- ZrGe2CuN (space group No. 123): PBEsol density of states within about 0.2 eV of the Fermi energy 0.312 states/eV per atom
- GaCu2BaS4 (space group No. 121): HSE06 (remark: doubtful: it includes the strain energy of another functional's geometry) formation energy from the elements -0.93 eV/atom
- orthorhombic nickel monosilicide (space group No. 62): GFN1-xTB (tight binding) (remark: doubtful: it relaxed to a cell whose proportions differ from the given one's by over 8%; without LO-TO splitting) maximum zone-center phonon frequency (no LO-TO splitting) 291 cm^-1; vs measured: NiSi (Pnma): highest zone-centre phonon 398 cm⁻¹ (film, Raman scattering at room temperature)
- Pb5S2Se2Te (space group No. 160), +2% [0001] uniaxial strain: AM05 energy relative to the unstrained structure 1.710 meV/atom, longitudinal stress in uniaxial tension (+) or compression (−) 1.002 GPa
- ScNaF4 (space group P4/mmm): RPA@r2SCAN formation energy from the elements -3.76 eV/atom
- Zn2CdTe3 (space group No. 8): HSE06 calculated bandgap energy 2.02 eV
- LiRbTe (space group F-43m): PBEsol (remark: without LO-TO splitting) maximum zone-center phonon frequency (no LO-TO splitting) 131 cm^-1
- KC2S2 (space group No. 139): PET-MAD-S 1.6 (machine-learned potential) Voigt–Reuss–Hill shear modulus 8.16 GPa, Young's modulus (Voigt–Reuss–Hill average) 20.27 GPa, νH 0.241, speed of sound (longitudinal, polycrystalline) 3.681 km s⁻¹, shear sound speed (polycrystalline) 2.149 km s⁻¹, θD from the mean sound velocity 246.3 K
- RhPtW (space group No. 107): PBEsol B0 292 GPa
- La2Cu2GeZn (space group No. 187): HSE06 (remark: doubtful: it includes the strain energy of another functional's geometry) formation energy from the elements -0.48 eV/atom
- Ra2YPO6 (space group Fm-3m): HSE06 calculated Eg^dir 6.177 eV
- CrTiAg2S4 (space group No. 10): PBEsol softest optical mode frequency at q = 0 (negative if unstable) -63.80 cm^-1
- Zn3Au2Rh (space group No. 123): PBEsol out-of-plane (c-axis) ρλ product 12.54 10⁻¹⁶ Ω m²
- Mg3BN3 (magnesium boronitride) (space group No. 123): MACE-MPA-0 (machine-learned potential) average volume per atom 10.9 Å³ per atom; vs measured: Mg3BN3 (P63/mmc): volume 12.46 Å³/atom (diffraction)
- MgBaAsBr (space group No. 129): r²SCAN formation energy from the elements -1.58 eV/atom
- Y3Ca (space group No. 187): r2SCAN-L density of states within about 0.2 eV of the Fermi energy 1.859 states/eV per atom, mean magnitude of the group velocity on the Fermi surface 1.341 10⁵ m/s
- MgCdBe4Te6 (space group P3m1): SevenNet-0 (machine-learned potential) softest optical mode frequency at q = 0 (negative if unstable) 20.34 cm^-1
- As4Se3 (tetraarsenic triselenide) (space group No. 166): HSE06+D3(BJ) average volume per atom 21.1 Å³ per atom
- Hf2CaBaO6 (space group No. 44): LDA (remark: doubtful: it includes the strain energy of another functional's geometry) formation energy from the elements -3.78 eV/atom
- InRu2Y3 (space group No. 123), +1% biaxial strain parallel to (110): PBEsol density of states within about 0.2 eV of the Fermi energy 0.535 states/eV per atom, energy relative to the unstrained structure 1.631 meV/atom, ⟨σ∥⟩ (tension positive) 1.219 GPa
- TiNBr (titanium nitride bromide) (space group No. 166): r2SCAN+D3(BJ) length of lattice vector a 3.428 Å, c-axis lattice parameter 28.39 Å, density 4.888 g/cm³, avg. NN distance rNN 2.248 Å, minimum distance from Ti to its nearest neighbors 1.998 Å, largest Ti–ligand distance in the first coordination shell 2.015 Å
- 4H-zinc monosulfide, -0.8% [0001] uniaxial strain: PBEsol average volume per atom 19.2 Å³ per atom; vs measured: unstrained ZnS (4-layer polytype, P63mc): volume 19.81 Å³/atom (diffraction)
- fluorite CdF2 (space group Fm-3m), -2.25% uniaxial strain along [111]: PET-MAD-S 1.6 (machine-learned potential) average volume per atom 12.9 Å³ per atom; vs measured: unstrained CdF2 (Fm-3m): volume 13.03 Å³/atom (diffraction)
- CsRb3Tl2Ag2Te4 (space group Pm): PBE0-1/3 θD from the mean sound velocity 110.5 K
- PtVS3Te (space group No. 156): r2SCAN-L density of states within about 0.2 eV of the Fermi energy 0.459 states/eV per atom, spin polarization P close to the Fermi level 84.48 %, largest local magnetic moment (spin contribution) 1.408 μ_B
- AlGaSrS4 (space group No. 125): mBEEF formation energy from the elements -1.50 eV/atom
- Rh2AuTi3 (space group No. 123): PET-OMat-S (machine-learned potential) (remark: without LO-TO splitting) maximum zone-center phonon frequency (no LO-TO splitting) 269 cm^-1
- SnBa4SiSe8 (space group No. 6): PBEsol (remark: doubtful) direction-averaged hole mass mh (harmonic mean) 0.355 mₑ
- Zn3PbTe4 (space group P-43m): TPSS average volume per atom 33.3 Å³ per atom
- CaC2-II (space group C2/c): PBEsol (remark: without LO-TO splitting) maximum zone-center phonon frequency (no LO-TO splitting) 1878 cm^-1; vs measured: highest zone-centre phonon 1874 cm⁻¹ (powder, Raman)
- AlIn4As3Sb2 (space group No. 160), +1.5% biaxial strain parallel to (0001): optB88-vdW density of states within about 0.2 eV of the Fermi energy 0.043 states/eV per atom
- GaCuLaCa (space group No. 216): PET-MAD-S 1.6 (machine-learned potential) average volume per atom 24.3 Å³ per atom